With DFT (LDA), we obtain for Cu2PbGeO4 (P-3m1) (at 4 GPa) a density of states within about 0.2 eV of the Fermi level of 0.348 states/eV per atom.
Calculations on Ta3NiSi4 (No. 6) (-1.5% isotropic strain within the (001) plane) with RPBE (remark: doubtful: the average over energy may be far from the value at the Fermi level itself, and can even change the other way) yield a density of states within about 0.2 eV of the Fermi level of 0.419 states/eV per atom.
With DFT-PBE, we obtain for MoAg6 (Fm-3m) (-1% uniaxial strain along [111]) a density of states within about 0.2 eV of the Fermi level of 0.462 states/eV per atom, a spin polarisation near the Fermi level of -3.70 % and a largest spin moment on one atom of 3.067 μB.
Calculations on Ti2CS (P63/mmc) (at 8 GPa) with revTPSS yield a density of states within about 0.2 eV of the Fermi level of 0.238 states/eV per atom.
Calculations on WN (F-43m) with DFT-r2SCAN yield a density of states within about 0.2 eV of the Fermi level of 0.883 states/eV per atom, a mean Fermi velocity of 4.988 10⁵ m/s and an energy relative to the wurtzite structure of 303.1 meV/atom.
Calculations on WMoN2 (No. 164) (+0.5% isotropic strain within the (0001) plane) with rSCAN yield a density of states within about 0.2 eV of the Fermi level of 0.423 states/eV per atom and a mean Fermi velocity of 7.574 10⁵ m/s.
Calculations on AuSn2 (Fm-3m) (on the lattice of PtSn2) with rSCAN yield a density of states within about 0.2 eV of the Fermi level of 0.456 states/eV per atom and a mean Fermi velocity of 10.61 10⁵ m/s.
With DFT-PBE, we obtain for Mn2RuNbO6 (R3) (remark: not the ground state) a density of states within about 0.2 eV of the Fermi level of 0.357 states/eV per atom, a spin polarisation near the Fermi level of 99.91 % and a largest spin moment on one atom of 4.613 μB.
Calculations on AgCu2Ga (No. 123) ((001) plane strained biaxially by +3%, remaining dimensions unchanged) with DFT-r2SCAN yield a density of states within about 0.2 eV of the Fermi level of 0.274 states/eV per atom, a mean Fermi velocity of 10.70 10⁵ m/s and a mean in-plane stress, positive in tension of 6.753 GPa.
With DFT-r2SCAN, we obtain for BaLaFe2O6 (No. 225) a density of states within about 0.2 eV of the Fermi level of 0.226 states/eV per atom, a spin polarisation near the Fermi level of -12.13 % and a largest spin moment on one atom of 3.424 μB.
Calculations on NbPSe (No. 71) (uniaxial strain ε = +2% along [010]) with DFT-PBEsol yield a density of states within about 0.2 eV of the Fermi level of 0.517 states/eV per atom, an energy relative to the unstrained cell of 4.895 meV/atom and a uniaxial stress, positive in tension of 4.163 GPa.
With rVV10, we obtain for Pd2SnGe (No. 31) (uniaxial strain ε = -3% along [100]) a density of states within about 0.2 eV of the Fermi level of 0.282 states/eV per atom and a uniaxial stress, positive in tension of -1.040 GPa.
With DFT-PBEsol, we obtain for Ta2Ru2IrCo3 (C2/m) (+1.5% biaxial strain in the (001) plane, other dimensions held) a density of states within about 0.2 eV of the Fermi level of 1.029 states/eV per atom, an energy relative to the unstrained cell of 12.50 meV/atom and a mean in-plane stress, positive in tension of 9.884 GPa.
With DFT-PBE, we obtain for TiMo (No. 166) a density of states within about 0.2 eV of the Fermi level of 1.267 states/eV per atom and an energy relative to the Cmme structure of 189.9 meV/atom.
Calculations on FeVO4 (iron vanadate) (No. 65) with DFT-PBEsol yield a density of states within about 0.2 eV of the Fermi level of 0.689 states/eV per atom, a spin polarisation near the Fermi level of -67.05 % and a largest spin moment on one atom of 1.343 μB. In experiments on FeVO4 (P-1), the ordered moment is 4.51 μB (for Fe, the largest of three sites, along the ellipse's major axis, at 2 K, by neutron diffraction).
Calculations on In2Al2PBi3 (No. 25) (lattice fixed to that of In2Al2PSb3) with AM05 (remark: doubtful) yield a density of states within about 0.2 eV of the Fermi level of 0.020 states/eV per atom.
With LAK, we obtain for RuSiS4 (No. 65) a density of states within about 0.2 eV of the Fermi level of 0.350 states/eV per atom.
With PBE+D3(BJ), we obtain for MoReS4 (No. 8) (-0.5% isotropic strain within the (100) plane) a density of states within about 0.2 eV of the Fermi level of 0.429 states/eV per atom, an energy relative to the unstrained cell of 0.579 meV/atom and a mean in-plane stress, positive in tension of -1.077 GPa.
With AM05, we obtain for CuZnO2 (No. 26) a density of states within about 0.2 eV of the Fermi level of 0.771 states/eV per atom, a spin polarisation near the Fermi level of -64.90 % and a largest spin moment on one atom of 0.542 μB.
Calculations on Sc3GaC (Pm-3m) with SCAN (remark: doubtful) yield a density of states within about 0.2 eV of the Fermi level of 0.117 states/eV per atom.
With LDA+SOC, we obtain for NaCl-type molybdenum mononitride a density of states within about 0.2 eV of the Fermi level of 0.813 states/eV per atom and a mean Fermi velocity of 6.301 10⁵ m/s.
Calculations on PdSn (No. 166) with DFT-PBE yield a density of states within about 0.2 eV of the Fermi level of 0.546 states/eV per atom and a mean Fermi velocity of 6.890 10⁵ m/s.
Calculations on PdNi3Ge2Si2 (No. 6) with DFT-PBE yield a density of states within about 0.2 eV of the Fermi level of 0.296 states/eV per atom.
Calculations on RbHg4As3 (No. 123) with PBE+D3(BJ) yield a density of states within about 0.2 eV of the Fermi level of 0.374 states/eV per atom.